[HSE06@PBE] gahnite (zinc aluminate), (001) plane strained biaxially by -2.4%, remaining dimensions unchanged: theoretical minimum direct band gap = 6.111 eV
[PBEsol0] CsCu₂Br₃ in Cmcm, lattice fixed to that of CsCu₂I₃: theoretical energy gap = 3.55 eV
[HSEsol] In3Ga2AlN6 in Cm: theoretical energy gap = 1.58 eV
[DFT-PBE] Pb₃HfSn₂O₉ in Cmmm: electron effective mass = 0.36 m_e
[EAM (force field)] CoPd₂Ni in P2/m: cell volume per atom = 13.2 Å³ per atom
[DFT-PBEsol] Ga4P2AsSb in Pmm2: theoretical minimum direct band gap = 0.278 eV
[DFT (r2SCAN)] YScGa₂O₆ in P3̄m1: electron effective mass = 0.37 m_e
[DFT (LDA)] In₄PAsSb₂ in I4̄ (remark: without LO-TO splitting): highest optical phonon frequency at Γ = 305 cm-1
[PBE+D3(BJ)] Sb2Se2Te in R3m, +1% biaxial strain in the (0001) plane: cell volume per atom = 28.1 Å³ per atom; vs measured: unstrained Sb2Se2Te (R3m): volume = 28.79 Å³/atom (diffraction)
[DFT (r2SCAN)] lanthanum tantalate in P2/c: hole eff. mass (directional harmonic avg.) = 1.889 m_e
[PBE+U] EuLaNiGa₇ in P4mm: lattice parameter along the a axis = 4.330 Å, cell parameter along the c axis = 10.68 Å
[LAK] lithium iron arsenide in P4/nmm, uniaxially strained by +1.5% along [001]: DOS within ~0.2 eV of EF = 0.528 states/eV per atom, spin polarization near the Fermi level = -14.89 %, max. atomic spin moment ms = 2.461 Bohr magnetons
[rev-vdW-DF2] WMoS₂Te₂, freestanding sheet, ε_biax = +2.4% in plane: VBM depth below vacuum = 5.17 eV
[DFT (LDA)] Nb2Mo2S3Se5 in P3m1 (remark: doubtful: it includes the strain energy of another functional's geometry): E_form = -0.92 eV per atom
[DFT-PBEsol] wurtzite gallium phosphide, uniaxially strained by +0.5% along [11̄00]: cell volume per atom = 20.1 Å³ per atom; vs measured: unstrained GaP (F-43m): volume = 20.24 Å³/atom (diffraction)
[DFT (r2SCAN)] Mn₄CdO₈ in R3̄m: magnetic moment per atom = 1.08 μB per atom